First-principles data

formula	space group	case	functional	remark	result	experimental value
HgSeTeZn	P3m1	constrained to the CdZnSeTe lattice	PET-MAD-S 1.6 (machine-learned potential)	-	lowest zone-center optical phonon frequency (negative if imaginary) 32.70 1/cm	-
Bi-II	-	-	DFT-PBEsol	-	mean atomic volume 32.3 Å³/atom	Bi (R-3m): volume 35.38 Å³/atom (diffraction)
MgO₃Zn₂	P3m1	-	revPBE+D3	-	theoretical energy band gap 1.32 eV	MgO3Zn2 (alloy, P63mc): band gap 3.99 eV (film, optical transmission)
zinc-blende InP	F-43m	-	DFT-PBE	-	Hill shear modulus 31.31 GPa; Hill-averaged Young's modulus 79.89 GPa; elastic modulus C11 86.74 GPa; elastic modulus C12 45.65 GPa; elastic modulus C44 41.54 GPa	shear modulus 36.5 GPa (zincblende, isotropic polycrystal average), Young's modulus 86 GPa, C11 102.2 GPa (zinc-blende, single crystal, 298 K, average of three measurements, ultrasound velocity), C12 57.6 GPa (single crystal, 298 K), C44 46 GPa
AlAuIP	R3m	-	DFT-PBE	doubtful: it includes the strain energy of another functional's geometry	formation enthalpy -0.12 eV/atom	-
rutile CuF₂	P4₂/mnm	-	LAK	-	theoretical energy band gap 0.00 eV	-
Cd₂Hg₂S₃Se	Pmm2	-	DFT (LDA)	-	mass density 6.588 g/cm³; mean nearest-neighbour distance 2.527 Å; a-axis length 4.149 Å; b lattice parameter 4.155 Å; lattice parameter c 11.72 Å; average distance from the Hg site to its 4 nearest neighbors 2.552 Å	-
ordered PbSe₀.₅Te₀.₅	P4mm	uniaxially strained by -0.5% along [001]	GFN1-xTB (tight binding)	-	energy difference ΔE with respect to the unstrained lattice 0.139 meV per atom; uniaxial stress (tension positive) -0.291 GPa	-